Computed values

crystal & space group & system & functional & remark & result & measured \\
\hline
FLi$_{4}$N & I4$_{1}$/a & (001) surface, 7.4 Å thick film & DFT-PBEsol & - & E$_{surf}$ 0.8 J m⁻² & - \\
MgS$_{6}$Se$_{2}$Zn$_{7}$ & P3m1 & - & DFT (LDA) & - & calculated width of the largest electronic gap close to E$_{F}$ 1.341 eV; calculated energy gap between occupied and unoccupied states 1.341 eV & - \\
HfS$_{2}$Se$_{2}$Ta & Pm & isolated sheet, 2-layer-thick film & optB88-vdW & doubtful & electron work function 5.3 eV & - \\
stishovite (SiO2) & P42/mnm & neutral O interstitial, 24-atom cell & DFT-PBE & - & calculated width of the largest electronic gap close to E$_{F}$ 5.345 eV; calculated energy gap between occupied and unoccupied states 5.345 eV & undoped SiO2 (P42/mnm): optical gap = 8.75 eV (single crystal, 290 K, optical absorption threshold) \\
Hf3Sb & P63/mmc & (0001) surface, 7.7 Å film & DFT-PBE & - & electron work function 4.0 eV & - \\
C & - & substitutional P impurity in a sheet, 2.08% P doping & DFT-r2SCAN & doubtful & thickness between the outermost atoms 1.160 Å & - \\
Hg$_{5}$SSe$_{4}$ & R3m & (11$\bar{2}$0) surface, 4.3 Å thick film & WC & - & ionization energy 5.3 eV & - \\
AgNi$_{4}$Zn$_{5}$ & P4/mmm & Fe replacing Ni (site 2 of 2), 25% Fe doping & DFT-r2SCAN & - & electronic DOS in a window of about ±0.4 eV centered on the Fermi energy 0.397 states/eV per atom; spin polarisation of the electronic states near the Fermi level -15.24 %; total spin moment per cell 2.46 μ_B; max. atomic spin moment m$_{s}$ 2.971 μ_B & - \\
R-Nb2O5 & C2/m & (100) surface, 6.4 Å film & DFT-PBEsol & - & ionization energy 5.8 eV & Nb2O5 (phase not stated): ionisation energy = 7.79 eV \\
AsPSe$_{10}$Ti$_{2}$Tl$_{2}$ & Cm & - & DFT-PBEsol & doubtful: it includes the strain energy of another functional's geometry & enthalpy of mixing ΔH$_{mix}$ from the P$\bar{1}$ end members TlTiPSe$_{5}$ and TlTiAsSe$_{5}$ 0.271 meV atom⁻¹ & - \\
Li3Bi & P63/mmc & (10-11) surface, 11.2 Å film & DFT-HSE06 & - & calculated min. direct gap 1.131 eV & - \\
S$_{7}$Sn$_{4}$Te & P3m1 & - & DFT (LDA) & - & electronic DOS in a window of about ±0.4 eV centered on the Fermi energy 0.157 states/eV per atom & - \\